DFT results

When bulk Sr2GaNbO6 (I4/m) is measured, the band gap is 3.8 eV (powder, diffuse reflectance). At the GGA-PBEsol level, the (100) facet of Sr2GaNbO6 (I4/m, no. 87) (5.5 Å thick) shows a calculated smallest direct gap of 3.644 eV.